First-principles data

BaSrSiO4 [P2_1/m] by diffusion Monte Carlo on cohesion (with LDA's fixed nodes) -> cohesive energy by diffusion Monte Carlo 6.00 eV per atom
Co5Sn7 [I4mm] by r2SCAN -> shear modulus 65 GPa, Young's modulus 161 GPa
Ba3Lu2O6 [I4/mmm] by HSE06 -> theoretical least direct gap 3.87 eV
α-BaZn2As2 [Pnma] by r2SCAN -> theoretical band gap 0.52 eV; vs observed: BaZn2As2 (tetragonal ThCr2Si2-type (beta), I4/mmm): band gap 0.23 eV (ceramic, four-probe dc conductivity)